Calculated properties

* MnCo2Sn in Fm-3m, +1.12% shear strain between [110] and [001]: r²SCAN+rVV10 magnetic moment per atom 1.3 μB/atom; vs expt.: unstrained MnCo2Sn (Fm-3m): saturation moment per atom = 1.27 μB
* Ta3Ti2CN4 in P-6m2: PBEsol+SOC magnetic moment per atom 0.1 μB/atom
* CaMnF6 in R-3, -1.5% uniaxial strain along [0001]: HISS magnetic moment per atom 0.4 μB/atom
* Ir-Co-Ga compound IrCo2Ga3 in P4/mmm, tetragonal: DFT (PBEsol) magnetic moment per atom 0.1 μB/atom
* Cr-Au compound CrAu3 in Pm-3m, cubic: rVV10+SOC magnetic moment per atom 1.1 μB/atom
* barium manganese arsenide (BaMnAs) in P4/nmm, tetragonal, with the lattice vectors of BaMnP: DFT (r2SCAN) magnetic moment per atom 0.9 μB/atom
* Co-Ag compound CoAg5 in Cmmm, orthorhombic: DFT (r2SCAN) (remark: not the ground state) magnetic moment per atom 0.3 μB/atom
* Ni3Pd in I4/mmm, on the lattice of Pt3Pd: DFT (PBEsol) magnetic moment per atom 0.6 μB/atom; vs expt.: unstrained Ni0.75Pd0.25 (alloy, Fm-3m): saturation moment per atom = 0.59 μB
* cadmium manganese sulfide (Cd2MnS3) in P63mc, hexagonal: r²SCANh (remark: not the ground state) magnetic moment per atom 0.8 μB/atom
* Ir-Rh-Co compound Ir2RhCo2 in Cmcm, orthorhombic: optB88-vdW magnetic moment per atom 0.4 μB/atom
* Ti-Co-Rh compound Ti3CoRh2 in P4/mmm, tetragonal: hybrid DFT (HSE06) (remark: doubtful) magnetic moment per atom 0.1 μB/atom
* Pr2AlNiO6 in R-3: optB88-vdW+U+SOC magnetic moment per atom 0.5 μB/atom
* Cs3CuF6 in P-1, at 2 GPa: r²SCAN+D3(BJ)-ATM magnetic moment per atom 0.2 μB/atom
* Cs2NiF5 in P4/mmm, -2.4% uniaxial strain along [001]: sX-LDA magnetic moment per atom 0.0 μB/atom
* antiperovskite Co4N: r²SCAN+SOC magnetic moment per atom 1.3 μB/atom
* Ca-Zr-Co compound CaZrCo2 in P4/mmm, tetragonal, with the lattice vectors of CaZrIr2: HLE17 magnetic moment per atom 0.2 μB/atom